Calculated properties

## B1 AlN, biaxial ε∥ = -0.5%, (111) plane
r2SCANh results
theoretical direct band gap: 7.498 eV
measured: AlN (F-43m): smallest direct gap 5.93 eV (film, spectroscopic ellipsometry)

## monoclinic ordered Mg0.5Cd0.25Zn0.25Se (space group Cm), biaxial ε∥ = -1.6%, (001) plane
HSE06 results
theoretical direct band gap: 2.594 eV

## rhombohedral Al2 B1 Ga1 P4 (space group R3m), biaxial ε∥ = -1.2%, (0001) plane
PBEsol results
theoretical direct band gap: 1.007 eV

## orthorhombic O5 Pb1 Ti2 (space group Pmmn)
HSE06 results
theoretical direct band gap: 3.980 eV

## monoclinic ordered In0.25Al0.75N (space group Pm), biaxial ε∥ = -1%, (010) plane
HSE06 results
theoretical direct band gap: 3.531 eV

## palmierite-type Ba3Nb2O8, biaxial ε∥ = -0.8%, (0001) plane
PBEsol results
theoretical direct band gap: 4.732 eV

## rhombohedral F6 Ge4 S1 (space group R3), pressure: 1.5 GPa
N12-SX results
theoretical direct band gap: 4.181 eV

## YGaF6 (space group Fm-3m), +2% biaxial strain in the (001) plane
LDA results
theoretical direct band gap: 6.183 eV

## SiCN2 (space group Pmn21)
HSE06 results
theoretical direct band gap: 3.659 eV

## rhombohedral O6 Ti1 Y2 Zn1 (space group R-3)
B1WC results
theoretical direct band gap: 4.758 eV

## In5GaP5Sb (space group Pmm2)
PBE0-1/3 results
theoretical direct band gap: 1.886 eV

## tetragonal ordered Cd0.25Hg0.25Zn0.5Se (space group P-42m)
DD-RSH-CAM results
theoretical direct band gap: 1.613 eV